Ga1 In5 P3 Sb3 [Pmm2] by HSE06 → calculated VBM–CBM gap 0.35 eV
K2Pt4SeS5 [Cm] by r2SCAN → calculated smallest direct gap 1.331 eV
O2 Sr1 [Pnma], +1.5% biaxial strain in the (010) plane, other dimensions held by PBEsol → average in-plane stress (σxx + σyy)/2 (tensile > 0) 2.013 GPa
Ag1 Bi1 F6 Rb2 [Fm-3m] by HSE06 → calculated smallest direct gap 4.963 eV, median optical transition energy E_med 12.15 eV
Ba1 Pd5 [P6/mmm] by r2SCAN → density 9.561 g/cm3, mean nearest-neighbor separation 2.788 angstrom, lattice parameter along the a axis 5.552 angstrom, cell parameter along the c axis 4.356 angstrom, mean radius of the first coordination shell around the palladium site 2.728 angstrom [expt.: density 9.66 g/cm³ (CaCu5 type, X-ray density, X-ray powder diffraction), a = 5.503, c = 4.351 Å (powder X-ray diffraction)]
Ni1 Os2 Pd1 Sn4 Ta4 [I-4], +1.5% biaxial strain in the (001) plane by PBEsol → electron band mass 0.70 mₑ
Au2 Bi1 Sn1 [Cm] by r2SCAN → lattice parameter along the a axis 11.19 angstrom, lattice parameter b 8.964 angstrom, cell parameter along the c axis 9.592 angstrom, density 12.27 g/cm3, mean nearest-neighbor separation 2.839 angstrom, cell angle beta (conventional cell) 125.6 degrees
Cu9 Ga1 Sc2 [P4/mmm] by r2SCAN → mean atomic volume 13.5 Å^3/atom